B1 scandium nitride was studied in PBE, where its bulk modulus K equals 199 GPa. Measurements on it find a bulk modulus of 221 GPa (powder, synchrotron XRD in a diamond anvil cell to 53.9 GPa). ordered CdSe<sub>0.5</sub>Te<sub>0.5</sub> [R3m] (+2% (0001) biaxial strain) was studied in PET-OMAD-S (machine-learned potential) (remark: without LO-TO splitting), where its highest-frequency Γ mode without LO–TO splitting equals 171 1/cm. BiCdLi [F-43m] was studied in LDA (VWN), where its theoretical energy gap equals 0.00 eV. Within GW (G0W0@PBE), ordered W<sub>0.75</sub>Mo<sub>0.25</sub>Se<sub>1.5</sub>Te<sub>0.5</sub> [Pmm2] is found to have a theoretical lowest direct bandgap of 1.119 eV. Within PBE0@PBE, Sn<sub>2</sub>GaLiAs<sub>4</sub> [I-4] (at 3 gigapascals) is found to have a theoretical energy gap of 1.59 eV. Within TPSS, ZnKAs [P6<sub>3</sub>mc] (remark: doubtful: it includes the strain energy of another functional's geometry) is found to have a formation energy from the elements of -0.36 eV atom⁻¹. Within GW (G0W0@PBE), RuTeSe [Pmn21] is found to have a theoretical lowest direct bandgap of 1.267 eV. Ti3W2VN6 [Amm2] (at 2 GPa) was studied in PET-OMat-S (machine-learned potential), where its mean atomic volume equals 9.6 Å³/atom. ordered WNbS<sub>0.5</sub>Te<sub>3.5</sub> [Cm] was studied in PBE (remark: doubtful), where its density of states N(E) averaged over approximately E<sub>F</sub> ± 0.4 eV equals 0.511 states/eV per atom. Co3Pd4Ni3 [Cm] (-2.4% uniaxial strain along [100]) was studied in r²SCAN, where its net magnetization equals 0.96 μB per atom. SnZrS<sub>4</sub> [P-3m1] was studied in LDA, where its mean atomic volume equals 21.2 Å³/atom. Within BLYP, MnPd [P4/mmm] is found to have a net magnetization of 0.00 μB per atom. Within PBEsol, Ti<sub>3</sub>GeO<sub>8</sub> [Cm] (+1.5% (100) biaxial strain) (remark: doubtful) is found to have a harmonic average of the effective mass of holes over crystal directions of 1.926 m₀. AuPt<sub>3</sub> [Pm-3m] was studied in PET-OMat-S (machine-learned potential), where its bulk modulus K equals 204 GPa. Within PBEsol, ordered Hf<sub>0.5</sub>Ti<sub>0.5</sub>N [P4/mmm] is found to have a length of lattice vector a of 3.095 Å, a cell length c of 4.362 Å, a crystal density of 10.11 g/cm^3 and a mean nearest-neighbour distance of 2.181 Å. Within PBEsol, a 2D form of TiSnHf<sub>2</sub>S<sub>8</sub> is found to have an average electron effective mass of 0.36 m₀. NbTa<sub>2</sub>N<sub>3</sub> [P-62m] was studied in r²SCAN, where its mean atomic volume equals 11.4 Å³/atom. Bi<sub>8</sub>Pd<sub>4</sub>Gd<sub>3</sub> [Pbam] was studied in PBE+U, where its maximum local spin moment equals 6.970 Bohr magnetons. Within SevenNet-l3i5 (machine-learned potential), VFe2Al [Fm-3m] (+1% biaxial strain in the (110) plane) (remark: without LO-TO splitting) is found to have a highest-frequency Γ mode without LO–TO splitting of 357 1/cm. Within PET-OMat-S (machine-learned potential), tellurium (Te) [Pm-3m] is found to have a polycrystalline longitudinal elastic wave velocity v<sub>l</sub> of 3.066 km s⁻¹, a transverse wave speed c<sub>T</sub> in a polycrystalline solid of 1.423 km s⁻¹ and a Debye temperature from elastic constants of 148.9 K. When Te (P3221) is measured, the transverse speed of sound is 1.41 km/s (polycrystal, 98% dense, ultrasonic pulse-echo) and the Debye temperature is 152 K (calorimetric, handbook value). When Te (hexagonal, P3121) is measured, the longitudinal speed of sound is 2610 m/s (293 K). Within RPBE, CaY6Ag [P-6m2] is found to have a mean atomic volume of 32.2 Å³/atom. Ge<sub>2</sub>As<sub>2</sub>STe<sub>4</sub> [Cm] was studied in r²SCAN (remark: doubtful: the gap is so narrow that the bands may be inverted), where its harmonic average of the effective mass of holes over crystal directions equals 0.187 m₀. tungsten trisulfide (WS<sub>3</sub>) [Pm-3m] (+4.5% (001) biaxial strain) was studied in PBEsol, where its mean in-plane normal stress in the tension-positive convention equals 8.721 GPa. InGaSe2 [I222] was studied in MACE-MPA-0 (machine-learned potential), where its mean atomic volume equals 26.7 Å³/atom. cinnabar-type cadmium telluride (at the lattice parameters of HgTe) was studied in SevenNet-0 (machine-learned potential) (remark: doubtful), where its single-crystal elastic constant C44 equals 9.50 GPa, its ν<sub>VRH</sub> equals 0.356, its polycrystalline longitudinal elastic wave velocity v<sub>l</sub> equals 2.905 km s⁻¹, its transverse wave speed c<sub>T</sub> in a polycrystalline solid equals 1.373 km s⁻¹ and its Debye temperature from elastic constants equals 143.2 K. When unstrained CdTe (zincblende, F-43m) is measured, the Poisson's ratio is 0.41, the longitudinal speed of sound is 3.4 km/s (300 K), the transverse speed of sound is 1.7 km/s (300 K) and the Debye temperature is 160 K (calorimetric, low-temperature limit). Within SevenNet-l3i5 (machine-learned potential), KNaBi2Hf4O12 [Pmm2] (+1% biaxial strain in the (100) plane) is found to have an E<sub>strain</sub> of 2.103 meV per atom and a mean in-plane normal stress in the tension-positive convention of 2.323 GPa. W<sub>3</sub>Ta<sub>3</sub>N<sub>4</sub> [P4mm] was studied in PET-OMat-S (machine-learned potential), where its mean atomic volume equals 11.9 Å³/atom. gamma-copper iodide was studied in PBEsol+D3(BJ), where its theoretical energy gap equals 1.29 eV. When CuI (F-43m) is measured, the band gap is 3.1 eV (approximate value). Ru<sub>3</sub>Co<sub>5</sub> [P-6m2] was studied in PET-OMat-S (machine-learned potential), where its minimum optical phonon frequency ω<sub>min</sub> at the Γ point (imaginary modes negative) equals 56.72 1/cm. Sc<sub>4</sub>LuN<sub>5</sub> [I4/m] was studied in r²SCAN (remark: doubtful: the gap is so narrow that the bands may be inverted), where its average electron effective mass equals 0.21 m₀. WNb<sub>3</sub>O<sub>8</sub> [C2/m] was studied in SevenNet-0 (machine-learned potential) (remark: doubtful: it relaxed to a cell whose proportions differ from the given one's by over 8%), where its minimum optical phonon frequency ω<sub>min</sub> at the Γ point (imaginary modes negative) equals -124.8 1/cm. Within PBEsol, NbTaO<sub>5</sub> [P2/m] (-1% (100) biaxial strain) (remark: doubtful) is found to have an average electron effective mass of 0.71 m₀.